{"formula": "ordered ZnSe₀.₂S₀.₈", "sg": "I4̄, no. 82", "xc": "HSE06", "theoretical band gap [eV]": 3.2}
{"formula": "La₄O₄(O₂)₃", "sg": "C2/m, no. 12", "xc": "HSE06", "theoretical band gap [eV]": 2.1}
{"formula": "Bi₇Ni₄AsO₂₄", "sg": "P2/c, no. 13", "xc": "HSE06", "theoretical band gap [eV]": 0.8}
{"formula": "CdSc₂₂TcSe₂₄S₂₄", "sg": "P1, no. 1", "xc": "HSE06", "theoretical band gap [eV]": 1.3}
{"formula": "wurtzite MgTe", "experiment": "band gap 3.49 eV (β, wurtzite, direct)", "xc": "HSE06", "theoretical band gap [eV]": 3.3}
{"formula": "Zr₁₆Te₃₁", "sg": "P3m1, no. 156", "xc": "r²SCAN", "theoretical band gap [eV]": 0.0}
{"formula": "Au3TaS4", "sg": "P-43m", "xc": "HSE06", "theoretical band gap [eV]": 1.3}
{"formula": "Mn₂TiO₅", "sg": "Cmcm, no. 63", "xc": "HSE06", "theoretical band gap [eV]": 2.8}
{"formula": "SbO(SO₄)F", "sg": "P2₁/c, no. 14", "xc": "HSE06", "theoretical band gap [eV]": 4.8}
{"formula": "CsCdAlTe3", "sg": "C2221", "xc": "HSE06", "theoretical band gap [eV]": 2.7}
{"formula": "ordered Cd₀.₅Zn₀.₅P₂", "sg": "P4₁, no. 76", "xc": "r²SCAN", "theoretical band gap [eV]": 1.6}
{"formula": "Bi₆SeO₁₂", "sg": "R3̄, no. 148", "xc": "HSE06", "theoretical band gap [eV]": 3.0}
{"formula": "TaRh₆In₅", "sg": "Cmmm, no. 65", "xc": "GGA-PBEsol", "theoretical band gap [eV]": 0.0}
{"formula": "TlScW₂O₈", "sg": "P3̄m1, no. 164", "xc": "HSE06", "theoretical band gap [eV]": 5.2}
{"formula": "AgBiF4", "sg": "Cm", "case": "no spin", "xc": "r²SCAN0", "theoretical band gap [eV]": 5.3}
{"formula": "Ga2Si4O11", "sg": "P1", "case": "no spin", "xc": "r²SCAN+U", "theoretical band gap [eV]": 4.4}
{"formula": "NaHf₂N₃", "sg": "Fddd, no. 70", "xc": "HSE06", "theoretical band gap [eV]": 1.7}
{"formula": "monoclinic GaTe", "sg": "C2/m, no. 12", "experiment": "band gap 1.66 eV (layered, 300 K)", "xc": "HSE06", "theoretical band gap [eV]": 1.7}
{"formula": "PrTh₅H₃Se₁₀", "sg": "P2₁/m, no. 11", "xc": "HSE06", "remark": "4f levels left out", "theoretical band gap [eV]": 1.6}
{"formula": "LiBO₂", "sg": "I4̄2d, no. 122", "experiment": "LiBO2 (P21/c): optical gap 7.56 eV (vacuum-UV transmission cutoff)", "xc": "DD-r²SCANH", "theoretical band gap [eV]": 11.4}
{"formula": "LiSr₂CuAs₂", "sg": "Pmmn, no. 59", "xc": "DD-RSH-CAM with spin-orbit coupling", "theoretical band gap [eV]": 1.2}
{"formula": "TiNi", "sg": "I41/amd", "experiment": "TiNi (phase not stated): band gap 0 eV (metallic, no gap)", "xc": "r²SCAN", "theoretical band gap [eV]": 0.0}
{"formula": "Zn₂NiRe₂TeO₁₄", "sg": "P3̄1c, no. 163", "xc": "HSE06", "theoretical band gap [eV]": 2.9}
{"formula": "LiMg₂AlTe₄", "sg": "I4̄2m, no. 121", "xc": "HSE06", "theoretical band gap [eV]": 3.3}